{"compound": "Mn2AgZn", "space_group": "P4/mmm, No. 123", "method": "PBE", "remark": "not the ground state", "DOS within ~0.2 eV of EF [states/eV per atom]": 0.870, "mean Fermi velocity ⟨vF⟩ [10⁵ m/s]": 3.450, "spin polarization around the Fermi energy [%]": -66.88, "largest atomic spin magnetic moment [μ_B]": 3.355}
{"compound": "TiNbVSi6", "space_group": "P2", "method": "r²SCAN", "DOS within ~0.2 eV of EF [states/eV per atom]": 0.280}
{"compound": "NiAs-type MnSb", "space_group": "P63/mmc", "method": "r²SCAN", "remark": "not the ground state", "DOS within ~0.2 eV of EF [states/eV per atom]": 0.707, "mean Fermi velocity ⟨vF⟩ [10⁵ m/s]": 4.964, "largest atomic spin magnetic moment [μ_B]": 3.628, "experiment": "ordered moment = 3.3 μB (NiAs type, powder, for Mn, 293 K, magnetic form factor extrapolated to zero scattering vector, neutron diffraction)"}
{"compound": "D022 TiAl3", "space_group": "I4/mmm, No. 139", "method": "PBE", "DOS within ~0.2 eV of EF [states/eV per atom]": 0.446, "Hill shear modulus [GPa]": 87.17, "VRH Young's modulus [GPa]": 205.3, "elastic constant C11 [GPa]": 193.3, "elastic constant C12 [GPa]": 84.44, "elastic constant C13 [GPa]": 46.29, "experiment": "shear modulus = 93 GPa (tI8, polycrystal, average of single-crystal constants), Young's modulus = 217 GPa, C11 = 217.7 GPa (tetragonal, single crystal), C12 = 57.7 GPa (tetragonal, single crystal), C13 = 45.5 GPa (tetragonal, single crystal)"}
{"compound": "NbS2", "system": "sheet, +1.5% biaxial strain in its plane", "method": "PBEsol", "DOS within ~0.2 eV of EF [states/eV per atom]": 0.878, "energy difference ΔE with respect to the unstrained lattice [meV per atom]": 6.103, "mean in-plane 2D stress (positive = tensile) [N/m]": 2.172}
{"compound": "WSnTe4", "space_group": "P3m1, No. 156", "method": "optB88-vdW", "DOS within ~0.2 eV of EF [states/eV per atom]": 0.651}
{"compound": "Pd3Ge", "space_group": "Fm-3m", "system": "at 15 GPa", "method": "rVV10", "DOS within ~0.2 eV of EF [states/eV per atom]": 0.463, "mean Fermi velocity ⟨vF⟩ [10⁵ m/s]": 7.238}
{"compound": "ordered Si0.5Sn0.5", "space_group": "Cm, No. 8", "system": "uniaxial strain ∥ [010]: +1.5%", "method": "r²SCAN", "DOS within ~0.2 eV of EF [states/eV per atom]": 0.032, "energy difference ΔE with respect to the unstrained lattice [meV per atom]": 1.927, "tension-positive uniaxial stress [GPa]": 1.530}
{"compound": "Mn2SSe", "space_group": "P-6m2", "method": "PBE", "remark": "doubtful", "DOS within ~0.2 eV of EF [states/eV per atom]": 0.199}
{"compound": "Cu7In3", "space_group": "C2, No. 5", "system": "in the Ag7In3 lattice", "method": "PBE+D3(BJ)", "DOS within ~0.2 eV of EF [states/eV per atom]": 0.346}
{"compound": "IrO2", "space_group": "P42/mnm, No. 136", "system": "(001) plane strained biaxially by -0.75%", "method": "LDA", "DOS within ~0.2 eV of EF [states/eV per atom]": 0.436, "energy difference ΔE with respect to the unstrained lattice [meV per atom]": 1.844, "average of the two in-plane principal stresses (tension taken as positive) [GPa]": -3.936}
{"compound": "BaSrZrNbO6", "space_group": "P4mm", "system": "-1.2% biaxial strain in the (100) plane", "method": "LDA", "DOS within ~0.2 eV of EF [states/eV per atom]": 0.212}
{"compound": "TaC", "space_group": "P63mc", "system": "started as P63mc (form 2)", "method": "PBEsol", "DOS within ~0.2 eV of EF [states/eV per atom]": 0.354, "ΔE (vs. P3m1 phase) [meV per atom]": -2.81}
{"compound": "VAu4", "space_group": "I4/m, No. 87", "system": "ε_biax = +2.4% in the (110) plane, all other strains zero", "method": "PBE", "DOS within ~0.2 eV of EF [states/eV per atom]": 0.973, "spin polarization around the Fermi energy [%]": 63.80, "largest atomic spin magnetic moment [μ_B]": 2.032, "average of the two in-plane principal stresses (tension taken as positive) [GPa]": 6.082, "experiment": "unstrained VAu4 (I4/m): ordered moment = 1 μB (for V, pulsed-field magnetization)"}
{"compound": "antiperovskite Sc3AlC", "space_group": "Pm-3m", "method": "r²SCAN", "remark": "doubtful", "DOS within ~0.2 eV of EF [states/eV per atom]": 0.129}
{"compound": "LiLaCdP2", "space_group": "Pmmm, No. 47", "system": "at a pressure of 2.5 GPa", "method": "PBE", "remark": "doubtful", "DOS within ~0.2 eV of EF [states/eV per atom]": 0.219}